DFT results

We ran r2SCAN on VMo3 (Fm-3m) (using the NbMo3 cell parameters) and found that its DOS near E_F (about ±0.2 eV) is 0.537 states/eV per atom, its average Fermi velocity is 6.374 10⁵ m/s, its orientationally averaged unscreened plasma frequency is 6.928 eV and its direction-averaged ρλ is 8.075 10⁻¹⁶ Ω m².

We ran HSEsol on Ti2W7 (P-3m1) and found that its calculated band gap is 0.00 eV.

We ran LDA on Li2HfZnIn2 (I4mm) and found that its DOS near E_F (about ±0.4 eV) is 0.335 states/eV per atom and its mixing energy relative to Li2HfZn3 and Li2HfIn3 in the P4/mmm structure is -7.227 meV atom⁻¹.

When BaYO2Cl (P4mm) is calculated with PBEsol, the softest optical mode frequency at q = 0 (negative if unstable) is 107.9 cm-1, the mean high-frequency relative permittivity is 3.479, the Tr(κ_L)/3 at 300 K is 8.039 W/m-K, the in-plane (⊥ c) lattice thermal conductivity at 300 K is 10.48 W/m-K, the c-axis phonon thermal conductivity κ_ph at T = 300 K is 3.151 W/m-K and the mean phonon thermal conductivity κ_ph at 300 K, excluding phonon-isotope scattering is 8.076 W/m-K.

We ran r2SCAN on chalcopyrite CuAlS2 (uniaxial strain ∥ [001]: +1%) and found that its mean lateral strain ε_lat is -0.386 %.

We ran PBEsol on Ag3Al (Pm-3m) (using the Ag3In cell parameters) and found that its calculated band gap is 0.00 eV.

Measurements on AuZn (CsCl type, Pm-3m) find a band gap of 0 eV (a metal, no gap). We ran HSE12 on AuZn (P213) and found that its calculated band gap is 0.00 eV.

When Ti4CrC4 (I4/m) is calculated with HSE06, the DOS near E_F (about ±0.2 eV) is 0.195 states/eV per atom, the electron spin polarization in an energy window around E_F is 0.60 % and the maximum local spin moment is 2.862 μ_B.

We ran rVV10 on ordered Ta0.5Nb1.5Se (P4mm) (-1.5% (001) biaxial strain) (remark: without LO-TO splitting) and found that its maximum zone-center phonon frequency (no LO-TO splitting) is 241 cm-1.

When SrCu2Te2 (I4/mmm) is calculated with HSE12s+SOC (remark: doubtful: the cell is unstable against strain in DFT), the C44 is 2.55 GPa and the Voigt-Reuss-Hill Poisson ratio ν_VRH is 0.392.

Measurements on unstrained MgMoN2 (P63/mmc) find a volume of 9.68 Å³/atom (298 K, diffraction). We ran vdW-DF3-opt1 on rocksaline MgMoN2 (+4.5% (10-10) biaxial strain) and found that its average volume per atom is 10.3 A^3/atom.

We ran r²SCAN+rVV10 on NiCu3 (I4/mmm) and found that its DOS near E_F (about ±0.2 eV) is 0.434 states/eV per atom, its average Fermi velocity is 5.781 10⁵ m/s, its orientationally averaged unscreened plasma frequency is 6.322 eV, its in-plane Drude plasma frequency is 6.157 eV, its c-axis unscreened plasma energy is 6.641 eV and its direction-averaged ρλ is 8.082 10⁻¹⁶ Ω m².

We ran LDA on HgSbP (Cm) (uniaxial strain ∥ [010]: +0.8%) and found that its DOS near E_F (about ±0.2 eV) is 0.150 states/eV per atom.

When K2AgIrH6 (P-3m1) is calculated with LDA+SOC, the incompressibility is 27 GPa.

When Li2CaI4 (C2/m) is calculated with r²SCAN+D3(BJ)-ATM, the calculated minimum vertical band gap is 4.451 eV.

When ScHf5 (P-62m) is calculated with PBEsol, the softest optical mode frequency at q = 0 (negative if unstable) is 86.24 cm-1.